Simulation summary

With HSE06@PBE, we obtain for LuYAl2O6 (R32, rhombohedral) ((0001) plane strained biaxially by +2%) a calculated smallest direct gap of 6.676 eV.
With LDA, we obtain for WSeTe (P-3m1, trigonal) a calculated smallest direct gap of 1.263 eV.
With LDA (VWN), we obtain for cubic cesium lead trichloride (Pm-3m, cubic) (pressure: 2 GPa) a calculated smallest direct gap of 1.696 eV.
With HSE06@PBE, we obtain for GaB2N2P (P3m1) (at 16 GPa) a calculated smallest direct gap of 1.896 eV.
With PBE, we obtain for TlO4Cl (F-43m, cubic) ((001) plane strained biaxially by +1.5%) a calculated smallest direct gap of 4.532 eV.
Calculations on Ba3Ge2 (P43212, tetragonal) with PBE+D3(BJ) yield a calculated smallest direct gap of 0.427 eV.
Calculations on ScInGa2O6 (P-3m1, trigonal) with PBE yield a calculated smallest direct gap of 2.396 eV.
Calculations on ordered W0.75Mo0.25S0.5Se1.5 (P3m1, trigonal) with HSE06@PBE yield a calculated smallest direct gap of 1.306 eV.
Calculations on HfGeTi2O8 (Pmm2, orthorhombic) (sheared by +2.25% between the [010] and [001] axes) with GLLB-SC yield a calculated smallest direct gap of 4.301 eV.
Calculations on NaInS2 (R-3m) (+2.4% biaxial strain in the (0001) plane, other dimensions held) with PBE yield a calculated smallest direct gap of 1.825 eV.
Calculations on BaSrHfSnO6 (P4/nmm) with r2SCAN0 yield a calculated smallest direct gap of 5.494 eV.
Calculations on GaYN2 (P-4m2) with WC yield a calculated smallest direct gap of 1.725 eV.
Calculations on ordered CdS0.5Se0.5 (P3m1, trigonal) (+1% [0001] uniaxial strain) with revPBE yield a calculated smallest direct gap of 0.899 eV.
With PBEsol, we obtain for Cu4TiS4 (I-42m, tetragonal) (pressure: 10 GPa) a calculated smallest direct gap of 1.728 eV.
With PBEsol, we obtain for rock-salt barium monoselenide (Fm-3m, cubic) ((001) plane strained biaxially by +0.75%) a calculated smallest direct gap of 2.004 eV. Measurements on unstrained BaSe (NaCl structure, Fm-3m) find a smallest direct gap of 3.66 eV (2 K, at X).
With LDA, we obtain for AgTlTe (Pnma, orthorhombic) a calculated smallest direct gap of 0.561 eV.
Calculations on magnesium germanium nitride (MgGeN2) (R3m, rhombohedral) ((0001) plane strained biaxially by -1%) with PBEsol yield a calculated smallest direct gap of 0.169 eV. Experiment gives MgGeN2 (Pna21) a band gap of 4.28 eV (film, optical transmittance).
Calculations on a two-dimensional (2D) nanosheet of PbSnO2 (biaxial strain ε∥ = +0.8%) with LDA yield a calculated smallest direct gap of 2.363 eV.
With PBEsol, we obtain for a two-dimensional (2D) nanosheet of ordered HfS0.5Se1.5 (biaxial strain ε∥ = +6%) a calculated smallest direct gap of 1.209 eV.
Calculations on a two-dimensional (2D) nanosheet of W3Se5S with HSE03 yield a calculated smallest direct gap of 1.915 eV.
With PBE0@PBE, we obtain for β-trisilicon tetranitride (initialized in the P63/m phase) a calculated smallest direct gap of 6.744 eV. As measured, Si3N4 (c (cubic), Fd-3m) has a band gap of 4.8 eV.
With r²SCAN, we obtain for Ba2SnTiO6 (Pmm2, orthorhombic) a calculated smallest direct gap of 3.152 eV.
With HSE06, we obtain for Ba8P4OH2 (I4/mmm) a calculated smallest direct gap of 1.238 eV.
With PBEsol, we obtain for Be2InN2Cl (P-6m2) a calculated smallest direct gap of 0.770 eV.
Calculations on Ta2O5 (C2/m) with HSE06@PBE yield a calculated smallest direct gap of 3.905 eV. As measured, Ta2O5 (Amm2) has a band gap of 4.0 eV (powder, diffuse reflectance).
Calculations on SiSn (F-43m) with rSCAN yield a calculated smallest direct gap of 0.954 eV.
Calculations on ordered Cd0.5Zn0.5Te (P-4m2, tetragonal) with r²SCAN yield a calculated smallest direct gap of 1.377 eV.
With r2SCAN+rVV10, we obtain for tetragonal yttrium orthoniobate a calculated smallest direct gap of 4.463 eV. Experiment gives YNbO4 (C2/c) a band gap of 4.4 eV (transmittance).
With r²SCAN, we obtain for SnWS3Se (P3m1, trigonal) (remark: doubtful: the gap is so narrow that the bands may be crossed or inverted) a calculated smallest direct gap of 1.283 eV.
Calculations on strontium aluminum tantalate (Sr2AlTaO6) (P4/mmm, tetragonal) ((110) plane strained biaxially by -0.75%) with PBEsol yield a calculated smallest direct gap of 1.528 eV.
With GW (G₀W₀@PBEsol), we obtain for magnesia (MgO) (P42/mnm, tetragonal) (-1% [001] uniaxial strain) a calculated smallest direct gap of 5.699 eV. Experiment gives unstrained MgO (Fm-3m) a band gap of 7.8 eV.
Calculations on AlBN2 (Amm2, orthorhombic) (pressure: 1 GPa) with rev-vdW-DF2 yield a calculated smallest direct gap of 2.994 eV.